First-principles data

monoclinic YP5 (P21/m, No. 11); r2SCAN+rVV10; mass density: 3.34 g/cc; signed distance to the hull of all other phases (positive above): -34 meV atom⁻¹; cohesive energy per atom: 4.34 eV/atom
ThCN (C2/m); r²SCAN; G-modulus: 37 GPa; Young's modulus (Y): 99 GPa
hexagonal CoNi3 (P63/mmc, No. 194); r²SCAN; highest magnetic moment on any atom: 2.08 μ_B; saturation magnetization: 1.15 T; magnitude of the spin polarization at the Fermi level: 78 %; magnetic energy difference ΔE = E_other − EFM (lowest-energy other order): 70 meV per magnetic atom; vs expt.: Co0.25Ni0.75 (alloy, Fm-3m): saturation moment per atom = 0.89 μB; CoNi3 (alloy, Fm-3m): ordered moment = 1.9 μB (for Co, neutron diffuse scattering)
triclinic Zr6ZnO (P-1, No. 2); r²SCAN; G-modulus: 52 GPa; Young's modulus (Y): 135 GPa
orthorhombic K2PdAs2 (Cmcm, No. 63); G₀W₀@HSE06 with spin-orbit coupling; signed inversion gap at the G0W0 level (negative when bands are inverted): 1.61 eV; energy margin of the class assignment at the G0W0 level: 1.61 eV
tetragonal Na2HgGeSe4 (I-4, No. 82); HSE06; calculated direct gap Eg^dir: 2.15 eV
hexagonal Ge2Sb2Te5 (P-3m1); r2SCAN+rVV10; net spin moment: 0.00 μB/atom
orthorhombic ordered Sr0.25Ca0.75O (Cmmm, No. 65); r2SCANh; calculated direct gap Eg^dir: 4.87 eV; mass density: 3.87 g/cc; signed distance to the hull of all other phases (positive above): 29 meV atom⁻¹
tetragonal Ti2N (P4/nmm, No. 129); r²SCAN; mass density: 4.98 g/cc; signed distance to the hull of all other phases (positive above): 86 meV atom⁻¹; cohesive energy per atom: 6.09 eV/atom; DOS at the Fermi level: 0.46 per eV per atom; vs expt.: Ti2N (P42/mnm): density = 4.91 g/cm³ (X-ray density)
tetragonal MgSnN2 (I-42d, No. 122); r²SCAN; ΔHf: -0.48 eV/atom
LuBi(BO3)2 (R-3); GW (G₀W₀@r2SCAN); calculated energy gap: 5.92 eV
tetragonal MgBeSi2P4 (I-4, No. 82); r²SCAN; first-step gravimetric O2 capacity: 7.5 %
Cd3Ga2Te6 (C2); r²SCAN; calculated energy gap: 1.13 eV
delta-Al(OH)3; r2SCAN+rVV10; ΔHf: -1.93 eV/atom; vs expt.: Al(OH)3 (phase not stated): formation enthalpy = -304.8 kcal/mol (single crystal, 298 K)
trigonal Bi2Ge2Se5 (P-3m1, No. 164); HSE06+D3; ΔHf: -0.32 eV/atom
orthorhombic Bi2Ga4O9 (Pbam, No. 55); r2SCAN+rVV10; net spin moment: 0.00 μB/atom
Th2B2C3 (C2/m); r²SCAN; net spin moment: 0.00 μB/atom
rhombohedral ScAl(BO3)2 (R-3, No. 148); r²SCAN; G-modulus: 112 GPa; Young's modulus (Y): 284 GPa
monoclinic SrSeO3 (P21/m, No. 11), (11-2) face; r²SCAN; γ_surf: 0.42 J m-2
rhombohedral SiTe (R3m, No. 160); r2SCAN+rVV10; G-modulus: 39 GPa; Young's modulus (Y): 89 GPa
orthorhombic Ba2CeMnO5 (Cmc21, No. 36); r2SCAN+U; bulk modulus B: 91 GPa
trigonal Ca2H3Cl (P-3m1, No. 164); HSE06; calculated energy gap: 2.56 eV
orthorhombic SrBr2·H2O (Pnma, No. 62); r2SCAN+rVV10; bulk modulus B: 32 GPa
FeCo7 (Fm-3m), (111) surface; r²SCAN; γ_surf: 2.49 J m-2
orthorhombic AgInTeSe (I212121, No. 24); HSE06; calculated energy gap: 0.95 eV
YTiSi (F-43m); r²SCAN; mass density: 3.97 g/cc; signed distance to the hull of all other phases (positive above): 345 meV atom⁻¹; cohesive energy per atom: 4.89 eV/atom; DOS at the Fermi level: 0.40 per eV per atom
Nd5SbTe4 (I4/m); r2SCAN+rVV10; G-modulus: 27.8 GPa; Young's modulus (Y): 73 GPa
orthorhombic K2CuP (Cmcm, No. 63); r2SCAN+rVV10; cell volume per atom: 25.4 Å³ per atom
MnFeCo2 (P4/mmm); r²SCAN; ΔHf: -0.20 eV/atom
half-Heusler NbCoSb (F-43m), (111) surface; r²SCAN; γ_surf: 1.18 J m-2
ErMg3Ni8 (R3m), (02-21) surface, no spin; r²SCAN; γ_surf: 1.91 J m-2
tetragonal LaCo2Ge2 (I4/mmm, No. 139); r²SCAN; mass density: 7.69 g/cc; signed distance to the hull of all other phases (positive above): -13 meV atom⁻¹; cohesive energy per atom: 4.75 eV/atom; DOS at the Fermi level: 0.64 per eV per atom